Computed values

Rh2Co3Ni [C2/m, No. 12] by HSE12s → calculated band gap E_g 0.0 eV
ZrAgCuSn [F-43m, No. 216], lattice parameters set to ZrRhCuSn values by PBEsol → calculated band gap E_g 0.0 eV
Ga2B5N6P [R3m, No. 160] by rev-vdW-DF2 (remark: doubtful: it includes the strain energy of another functional's geometry) → formation enthalpy -0.6 eV per atom
MgZr [P4/nmm] by PBEsol → calculated band gap E_g 0.0 eV
RuSi2 [P4/mmm, No. 123] by LDA (remark: without LO-TO splitting) → highest optical phonon frequency at Γ 570 1/cm
In2CoNiSb2 [R3m, No. 160], ε_biax = +1% in the (10-10) plane, all other strains zero by LDA → density of states within about 0.2 eV of the Fermi energy 0.420 states/eV per atom
AlLa3Y2 [P4/mmm, No. 123], lattice parameters set to MgLa3Y2 values by vdW-DF-cx → density of states within about 0.2 eV of the Fermi energy 1.412 states/eV per atom
CaCu4Tl [F-43m, No. 216] by PBEsol → average volume per atom 15 Å^3/atom
TiPTe [Immm, No. 71] by r2SCAN → density 6.039 g cm⁻³, mean nearest-neighbor separation 2.638 Å, a-axis lattice constant 3.507 Å, length of lattice vector b 5.072 Å, lattice parameter c 12.77 Å, mean distance between the tellurium site and the 4 closest atoms 2.842 Å
CaSrMgMoO6 [F-43m, No. 216] by PBEsol → formation enthalpy -2.7 eV per atom
YCo2P2 [I4/mmm, No. 139] by HSE06 → average volume per atom 14 Å^3/atom
scheelite-type calcium tungstate, at 12 gigapascals by PBEsol → average volume per atom 11 Å^3/atom; vs measured: CaWO4 (I41/a) at ambient pressure: volume = 13.02 Å³/atom (298 K, diffraction)
Pb2Cd3S3Te2 [R3m] by r2SCAN+rVV10+SOC → calculated band gap E_g 0.0 eV
Zr4CN [Cmmm], +1% biaxial strain in the (010) plane by PET-OMAD-S (machine-learned potential) → elastic strain energy 3.363 meV atom⁻¹, direction-averaged in-plane stress σ_ip (positive for tension) 3.418 GPa
La3AlO [Pm-3m, No. 221] by PBEsol → compression modulus 74 GPa
HfPt3Zr4N2 [Fmmm, No. 69] by PBEsol (remark: without LO-TO splitting) → highest optical phonon frequency at Γ 743 1/cm
InAl4PAs4 [R3m], +3% biaxial strain in the (0001) plane by GFN1-xTB (tight binding) → average volume per atom 23 Å^3/atom
GeSi2 [P-3m1, No. 164], at 2 gigapascals by r2SCAN → volumetric strain -2.119 %
LiAlC [F-43m, No. 216] by r2SCAN → effective mass of electrons 0.27 m_0
LaTaSi [P4/nmm, No. 129], lattice parameters set to LaZrSi values by PBEsol → room-temperature resistivity 69 μΩ cm
CrMo2Co6Zn3 [Cmmm, No. 65] by PBEsol (remark: without LO-TO splitting) → highest optical phonon frequency at Γ 298 1/cm
Cs5AuS2Se [P4/mmm] by LDA → average volume per atom 47 Å^3/atom
tin diselenide [I-42d, No. 122] by PBEsol (remark: doubtful: it relaxed to a cell whose proportions differ from the given one's by over 8%) → static k value 16; vs measured: SnSe2 (P-3m1): static permittivity = 23.2 (in the basal plane, infrared reflectivity)
TiCu2Al3 [Pm, No. 6] by PET-MAD-S 1.6 (machine-learned potential) → Hill shear modulus 48.86 GPa, Hill-averaged Young's modulus 127.4 GPa, Poisson's ratio from the Hill-averaged bulk and shear moduli 0.303, longitudinal wave speed c_L in a polycrystal 5.896 km/s, shear sound speed (polycrystalline) 3.133 km/s, elastic-constant Debye temperature T_D 430.1 K